Calculated properties

Q: What does SevenNet-l3i5 (machine-learned potential) give for Sc2AlN3 (I4/mmm)?
A: The elastic constant C$_{44}$ is 157.2 GPa, the isotropic Poisson ratio (VRH) is 0.237, the speed of sound (longitudinal, polycrystalline) is 9.810 km/s, the S-wave velocity of the polycrystalline material is 5.758 km/s and the elastic Debye temperature θ$_D$ is 863.5 K.

Q: What does PBEsol give for γ′-TaCo$_3$ (under biaxial strain of +1.5% in the (111) plane)?
A: The unit cell dimension a is 3.614 Å, the density is 12.59 g/cm³, the average nearest-neighbor distance is 2.536 Å, the shortest Co–neighbor distance in the first coordination shell is 2.536 Å, the maximum first-shell bond length around cobalt is 2.575 Å and the ε$_⊥$ (normal to the (111) plane) is -0.837 %.
Experiment gives unstrained TaCo3 (α, Cu3Au type, Pm-3m) a = 3.647 Å (metastable phase, X-ray diffraction) and a density of 12.25 g/cm³ (X-ray density, metastable phase, X-ray diffraction).

Q: What does r²SCAN give for FeAsI (No. 31)?
A: The directional harmonic mean hole mass ⟨1/m$_h$*⟩⁻¹ is 0.827 m0, the modulus of rigidity (Hill average) is 63.09 GPa, the E$_{Hill}$ is 150.6 GPa, the isotropic Poisson ratio (VRH) is 0.193 and the speed of sound (longitudinal, polycrystalline) is 4.780 km/s.

Q: What does SevenNet-0+D3(BJ) (machine-learned potential) give for LaSi$_2$TaO$_8$ (No. 119) (at 2.5 gigapascals) (remark: without LO-TO splitting)?
A: The maximum zone-center phonon frequency (no LO-TO splitting) is 1049 cm^-1.

Q: What does PBE+U give for rhombohedral BiFeO$_3$ (under biaxial strain of +3% in the (0001) plane)?
A: The maximum spin magnetic moment on a single atom is 4.062 μB.
Experiment gives BiFeO3 (R3c) an ordered moment of 3.9 μB (for Fe, give or take 0.2, including the spin that spreads onto neighbouring oxygen, at 5 K, by inelastic neutron scattering, on a single crystal).

Task: estimate the HSE06@PBE result for a sheet of CdSn3O4 (-1% uniaxial strain in its plane, at right angles to a shortest lattice vector).
Answer: computed band gap E$_g$ 2.56 eV

Task: estimate the Stillinger-Weber (force field) result for a sheet of MoS$_2$.
Answer: lowest zone-center optical phonon frequency (negative if imaginary) 269.5 cm^-1

Q: What does PBEsol give for D019 V$_3$Sn?
A: The density is 7.479 g/cm³, the average nearest-neighbor distance is 2.589 Å, the unit cell dimension a is 5.578 Å, the c-axis lattice parameter is 4.475 Å and the average V-site bond length (12 nearest neighbors) is 2.760 Å.
In experiments on it, a = 5.694, c = 4.555 Å (diffraction).

Task: estimate the r²SCAN result for ordered Sn$_{0.5}$Si$_{0.5}$O$_2$ (No. 7) (under biaxial strain of +1.5% in the (001) plane).
Answer: computed direct gap E$_g$,dir 3.963 eV

Q: What does LDA give for Ag$_3$In$_3$Sn$_2$ (No. 25)?
A: The volume per atom is 21.7 Å³/atom.

Task: estimate the r²SCAN result for ZnFeNiO$_4$ (No. 74) (under biaxial strain of +1% in the (100) plane).
Answer: net magnetization 0.29 μB per atom

Task: estimate the HSE06@PBE result for NaTlGeF$_6$ (No. 216).
Answer: computed direct gap E$_g$,dir 6.513 eV

Q: What does rev-vdW-DF2 give for ordered MnS$_{0.5}$Se$_{0.5}$ (No. 99)?
A: The electronic DOS in a window of about ±0.2 eV centered on the Fermi energy is 0.609 states/eV per atom, the average band velocity magnitude at E$_F$ is 2.624 10⁵ m/s, the DOS spin polarization near E$_F$ is 0.06 % and the maximum spin magnetic moment on a single atom is 1.404 μB.

Task: estimate the HSE06@PBE result for ordered Cd$_{0.5}$Zn$_{0.5}$S$_{0.5}$Se$_{0.5}$ (No. 156) (at 1 gigapascals).
Answer: computed direct gap E$_g$,dir 1.571 eV
Measurements on Cd0.5Zn0.5S0.5Se0.5 (wurtzite, P63mc) find a band gap of 2.45 eV (film, 300 K, optical transmission).

Q: What does r²SCAN give for LuGe$_2$ (No. 65) (under biaxial strain of -1% in the (100) plane)?
A: The electronic DOS in a window of about ±0.2 eV centered on the Fermi energy is 0.326 states/eV per atom, the elastic strain energy is 1.969 meV per atom and the average in-plane stress (σ$_{xx}$ + σ$_{yy}$)/2 (tensile > 0) is -1.556 GPa.

Task: estimate the r²SCAN result for Cu$_3$Si$_4$O$_{12}$ (No. 204).
Answer: E$_f$ -1.96 eV atom⁻¹

Task: estimate the HSE06@PBE result for InGa$_4$AlP$_6$ (No. 8).
Answer: computed band gap E$_g$ 2.11 eV

Task: estimate the PW91 result for ZrO$_2$ (No. 29).
Answer: computed direct gap E$_g$,dir 3.992 eV
Experiment gives ZrO2 (monoclinic, P21/c) a smallest direct gap of 5.3 eV (electron energy loss spectroscopy).

Task: estimate the LDA result for Co$_2$RuSi (No. 225).
Answer: net magnetization 0.79 μB per atom

Q: What does HSE06@PBE give for ordered Hf$_{0.5}$Zr$_{0.5}$O$_2$ (No. 115) ((001)-plane biaxial strain: -3%, cell clamped out of plane)?
A: The computed direct gap E$_g$,dir is 6.451 eV.

Q: What does revTPSS give for TaVC (No. 156)?
A: The electronic DOS in a window of about ±0.2 eV centered on the Fermi energy is 0.356 states/eV per atom and the average band velocity magnitude at E$_F$ is 2.703 10⁵ m/s.

Q: What does PET-OMat-S (machine-learned potential) give for NbAlC2 (P3m1) (remark: doubtful)?
A: The volume per atom is 12.5 Å³/atom.

Q: What does r²SCAN give for cubic perovskite PbMoO$_3$ (No. 221)?
A: The electronic DOS in a window of about ±0.4 eV centered on the Fermi energy is 0.424 states/eV per atom.

Task: estimate the SevenNet-l3i5 (machine-learned potential) result for ScLu$_2$AlO$_6$ (No. 146).
Answer: volume per atom 11.9 Å³/atom